When CaHfO$_3$ (calcium hafnium oxide) (space group Pm-3m, cubic) (at the lattice parameters of SrHfO$_3$) is calculated with DFT (PBE), the softest optical mode frequency at q = 0 (negative if unstable) is -156.9 1/cm, the mean high-frequency relative permittivity is 4.432, the mean long-wavelength refractive index is 2.105 and the double refraction (n$_e$ − n$_o$) is 0.000.
We ran non-SCC DFTB (tight binding) on SiO$_2$ (silicon dioxide) (space group C2/c, monoclinic) (uniaxially strained by -1.5% along [001]) and found that its volume per atom is 13.7 A^3/atom. Measurements on unstrained SiO2 (C2/c) find a volume of 17.22 Å³/atom (diffraction).
When Br3 Cu1 P1 Rb4 (space group P-6m2, hexagonal) is calculated with PET-OMat-S (machine-learned potential), the C$_{44}$ is 4.38 GPa.
We ran DFT (PBE) on β-lithium sulphate (space group P2$_1$/c, monoclinic) (uniaxially strained by -2% along [010]) and found that its longest center-to-vertex distance in the O coordination polyhedron is 1.494 angstrom and its mean transverse strain ε$_{trans}$ is 0.666 %.
When Al1 B1 N2 (space group R3m, rhombohedral) ((0001)-plane biaxial strain: +1%) is calculated with TPSS, the electron band mass is 0.41 m_0.
We ran PET-OMAD-S (machine-learned potential) on HgSi4 (space group Ccce) (on the lattice of CuSi4) and found that its highest Γ-point phonon frequency of the simulation cell is 510.0 1/cm.
We ran DFT (PBEsol) on an atomically thin sheet of ordered Sn$_{0.5}$Ge$_{0.5}$O$_2$ (uniaxial ε = -1.6% along the shortest lattice translation) and found that its electron affinity (EA) is 5.42 eV.
When lanarkite-type lead oxymolybdate (uniaxially strained by +1% along [010]) is calculated with DFT (PBE), the calculated direct gap E$_g$,dir is 3.131 eV.
When ZrSi (zirconium monosilicide) (space group Cmmm, orthorhombic) (initial space group Cmmm) is calculated with rSCAN, the volume per atom is 18.2 A^3/atom. As measured, ZrSi (Cmcm) has a volume of 17.49 Å³/atom (diffraction).
When KBiHf2O6 (space group Fm-3m) is calculated with r²SCAN+rVV10, the calculated direct gap E$_g$,dir is 1.386 eV.
When Nb$_5$Si$_3$ (pentaniobium trisilicide) (space group P6$_3$/mcm, hexagonal) ((11-20)-plane biaxial strain: -1%) is calculated with PET-MAD-S 1.6 (machine-learned potential), the volume per atom is 16.0 A^3/atom. In experiments on unstrained Nb5Si3 (I4/mcm), the volume is 16.03 Å³/atom (diffraction).
When Au1 Cl2 Na1 (space group P4/mmm, tetragonal) is calculated with DFT (LDA), the formation energy is -1.04 eV/atom.
When 4H-carborundum (under biaxial strain of +1% in the (10-10) plane, other dimensions fixed) is calculated with PBE0@PBE, the calculated direct gap E$_g$,dir is 4.990 eV. In experiments on unstrained SiC (cubic, F-43m), the smallest direct gap is 6.0 eV (300 K).
When BaSrTi$_2$O$_6$ (BST 50/50) (space group Cm, monoclinic) ((010)-plane biaxial strain: +0.8%) is calculated with DFT (PBEsol), the a is 5.638 angstrom, the b-axis lattice constant is 5.565 angstrom, the cell length c is 7.954 angstrom, the crystallographic density D$_x$ is 5.544 g/cm³, the avg. NN distance r$_{NN}$ is 2.051 angstrom and the shortest bond length from Ba to its first coordination sphere is 2.773 angstrom.
We ran PET-MAD-S 1.6 (machine-learned potential) on Pb9 Si3 Sn4 (space group P3m1, trigonal) and found that its volume per atom is 35.6 A^3/atom.
We ran EAM (force field) on Co2 Cu3 Ni1 (space group P-3m1, trigonal) and found that its bulk modulus K is 146 GPa.
When CoAl7 (space group Pmmm) is calculated with DFT (LDA), the density of states within about 0.2 eV of the Fermi energy is 0.340 states/eV per atom.
We ran SevenNet-0 (machine-learned potential) on Zn5HgS6 (space group P3m1) and found that its softest optical mode frequency at q = 0 (negative if unstable) is 28.83 1/cm.
When Cs1 Ta1 Te3 (space group P6$_3$/mmc, hexagonal) is calculated with SevenNet-0 (machine-learned potential), the formation energy is -0.65 eV/atom.
When Ga2 Pd2 Sm1 (space group I4/mmm, tetragonal) (uniaxially strained by -1.6% along [100]) is calculated with DFT (PBE), the volume per atom is 19.5 A^3/atom. In experiments on unstrained Ga2 Pd2 Sm1 (I4/mmm), the volume is 18.52 Å³/atom (298 K, diffraction).
We ran DFT (r2SCAN) on Cu4 Sc1 Y3 (space group Im-3m, cubic) ((111)-plane biaxial strain: -0.5%) and found that its a is 6.806 angstrom, its crystallographic density D$_x$ is 5.960 g/cm³, its avg. NN distance r$_{NN}$ is 2.941 angstrom, its shortest bond length from Sc to its first coordination sphere is 2.941 angstrom, its longest center-to-vertex distance in the Sc coordination polyhedron is 2.965 angstrom and its out-of-plane strain normal to (111) is 0.407 %.
We ran DFT (PBE) on Al4 Ga1 N6 Y1 (space group Cm, monoclinic) ((001)-plane biaxial strain: +0.5%) and found that its volume per atom is 12.0 A^3/atom.
We ran PET-OMat-S (machine-learned potential) on Co1 Ni1 Pd1 Si6 (space group Imm2, orthorhombic) and found that its volume per atom is 14.0 A^3/atom.
We ran DFT (PBEsol) on Co1 Ir2 Ru3 (space group P-3m1, trigonal) (uniaxially strained by +1.5% along [0001]) and found that its net magnetic moment μ is 0.22 μ_B/atom.